- B1 MgTe: HSE06@PBE theoretical E_g (direct) 3.108 eV [experiment: MgTe (F-43m): band gap 3.6 eV]
- AlBiMn₂ (Pmn2₁): PET-OMat-S (machine-learned potential) volume per atom 17.4 Å3/atom
- Ni2Cu (Fm-3m), at 20 GPa: EAM (force field) volume per atom 11.8 Å3/atom
- ordered YSc₀.₅Al₀.₅N₂ (R3m): MACE-MPA-0 (machine-learned potential) volume per atom 12.4 Å3/atom
- Co₂Ge₈Ni₃Pd₃ (Pm), ε_biax = -0.8% in the (100) plane: r²SCAN density of electronic states g(E) within roughly 0.4 eV on either side of the Fermi level 0.342 states/eV per atom
- Nb₂O₆Pb (R3), ε_biax = +1% in the (0001) plane: GGA-PBE hole effective mass (harmonic mean over directions) 2.158 m0
- Li (Fm-3m): LDA volume per atom 18.9 Å3/atom [experiment: volume 21.35 Å³/atom (diffraction)]
- ordered Ge₁.₅Si₁.₅N₄ (C2), ε_biax = +1.5% in the (001) plane: MACE-MPA-0 (machine-learned potential) volume per atom 10.9 Å3/atom